crystal & space group & case & theory & remark & result & measured \\
\hline
Sn$_{5}$GeSi$_{3}$C$_{3}$ & Cm & - & DFT (r2SCAN) & - & N(E) within ~0.4 eV of E$_{F}$ 0.089 states/eV per atom; Γ-point frequency of the computational cell's topmost phonon branch 575.8 cm^-1; formation energy referenced to the R3m phases of Ge$_{2}$SiC and Sn$_{2}$SiC -44.48 meV atom⁻¹ & - \\
SnCuAg & Cc & - & hybrid DFT (HSE06) & doubtful: it includes the strain energy of another functional's geometry & formation energy from the elements 0.08 eV/atom & - \\
PbZnK$_{2}$O$_{4}$ & P2/m & - & DFT (PBEsol) & without LO-TO splitting & maximum zone-center phonon frequency (no LO-TO splitting) 497 cm^-1 & - \\
NaRb$_{2}$P & P6$_{3}$/mmc & +1.5% biaxial strain parallel to (0001), zero out-of-plane strain & PET-OMAD-S (machine-learned potential) & without LO-TO splitting & maximum zone-center phonon frequency (no LO-TO splitting) 166 cm^-1 & - \\
RuPdCaSi$_{2}$ & I-4m2 & - & DFT (PBEsol) & - & incompressibility 131 GPa & - \\
PS2 & C2/m & - & rVV10 & without LO-TO splitting & maximum zone-center phonon frequency (no LO-TO splitting) 488 cm^-1 & - \\
Sn$_{2}$Mn$_{2}$Y & I4/mmm & - & DFT (PBEsol) & not the ground state & calculated electronic band gap 0.00 eV & - \\
Sn5Ge2Si3 & Imm2 & - & DFT (r2SCAN) & - & unit-cell parameter a 4.252 Å; b 4.276 Å; length of lattice vector c 30.47 Å; density 4.934 g cm⁻³; average nearest-neighbor distance 2.580 Å & - \\
HfZr2WN4 & Pmm2 & - & hybrid DFT (HSE06) & doubtful: it includes the strain energy of another functional's geometry & formation energy from the elements -1.31 eV/atom & - \\
Cd$_{2}$LaMg & R-3m & at the lattice parameters of MgLaAg$_{2}$ & DFT (r2SCAN) & doubtful & free-carrier plasma energy in the c direction 4.652 eV & - \\
WO$_{2}$ & Fm-3m & under biaxial strain of -1% in the (001) plane & DFT (PBEsol) & - & frequency of the lowest Γ-point optical mode (negative values denote imaginary frequencies) -176.5 cm^-1 & - \\
CoLu & P2$_{1}$/m & - & MS-B86bl & - & N(E) within ~0.4 eV of E$_{F}$ 1.057 states/eV per atom & - \\
delafossite AlAgO$_{2}$ & R-3m & - & HSE12 & - & V/N 10.9 Å^3/atom & AlAgO2 (P63/mmc): volume 11.09 Å³/atom (diffraction) \\
Si2Ge3C & Imm2 & +0.5% biaxial strain in the (001) plane & MS-B86bl & - & V/N 18.1 Å^3/atom & - \\
Sc2GaN3 & I4/mmm & at 6 GPa & hybrid DFT (HSE06) & - & volumetric strain -2.599 % & - \\
NaMg2AlSe4 & I-42m & - & DFT (PBEsol) & without LO-TO splitting & maximum zone-center phonon frequency (no LO-TO splitting) 360 cm^-1 & - \\
CaB$_{2}$SiO$_{6}$ & R-3 & - & PET-MAD-S 1.6 (machine-learned potential) & - & incompressibility 148 GPa & - \\
N & P6$_{3}$/mmc & under 0.5 GPa & rVV10 & without LO-TO splitting & maximum zone-center phonon frequency (no LO-TO splitting) 2416 cm^-1 & N2 (Pa-3) at ambient pressure: highest zone-centre phonon 2328 cm⁻¹ (Raman) \\
Be2Ge2PBiAs2 & C2 & - & hybrid DFT (HSE06) & - & V/N 20.8 Å^3/atom & - \\
P$_{2}$O$_{5}$ & Fdd2 & - & GW (G0W0@r2SCAN) & - & calculated electronic band gap 9.24 eV & P2O5 (amorphous): optical gap 8.6 eV (UV absorption edge) \\
CdPbSSe & P3m1 & - & MVS & - & m$_{h}$* (harmonic average over directions) 0.948 mₑ & - \\
TiSe3 & P21/m & - & HISS & - & calculated electronic band gap 0.72 eV & - \\
Ge$_{7}$Si & Cm & +2.25% shear, axes [100] and [010] & MACE-MPA-0 (machine-learned potential) & - & E$_{strain}$ 1.263 meV atom⁻¹; shear component of the stress tensor 0.783 GPa & - \\
Si$_{3}$Ge$_{2}$Sn & I-4m2 & uniaxial [001] strain of -1.2% & DFT (r2SCAN) & without LO-TO splitting & maximum zone-center phonon frequency (no LO-TO splitting) 462 cm^-1 & - \\
InLa$_{2}$CaN & P4/mmm & - & DFT (r2SCAN) & - & calculated electronic band gap 0.00 eV & - \\
SrCa2Zn2 & Cmmm & - & HISS & - & V/N 33.2 Å^3/atom & - \\
GaAl$_{3}$Zn$_{4}$P$_{4}$O$_{4}$ & P1 & - & MACE-MPA-0 (machine-learned potential) & - & incompressibility 100 GPa & - \\
Cu$_{2}$Co & P-62m & - & DFT (r2SCAN) & - & density 9.049 g cm⁻³; average nearest-neighbor distance 2.417 Å; unit-cell parameter a 6.990 Å; length of lattice vector c 2.421 Å; mean first-shell distance at the Cu site 2.553 Å & - \\
B$_{2}$Cl$_{3}$I$_{3}$ & Pm & under 4.5 GPa & r2SCAN+D3(BJ) & - & frequency of the lowest Γ-point optical mode (negative values denote imaginary frequencies) 44.96 cm^-1 & - \\
CuAu-type InCuS$_{2}$ & - & under biaxial strain of -1% in the (001) plane & r2SCAN+D3(BJ) & - & V/N 20.8 Å^3/atom & unstrained InCuS2 (I-42d): volume 21.04 Å³/atom (diffraction) \\
Al$_{2}$MoW & Pmmm & - & PBEsol+DMFT & - & largest local d moment surviving at long times in the paramagnet 0.101 Bohr magnetons; max. d-shell μ$_{inst}$ 1.719 Bohr magnetons; effective mass enhancement 1.064 & - \\
LiNaSO$_{4}$ & I-4 & at the lattice parameters of NaLiSeO$_{4}$ & SCAN & - & calculated smallest direct gap 5.874 eV & - \\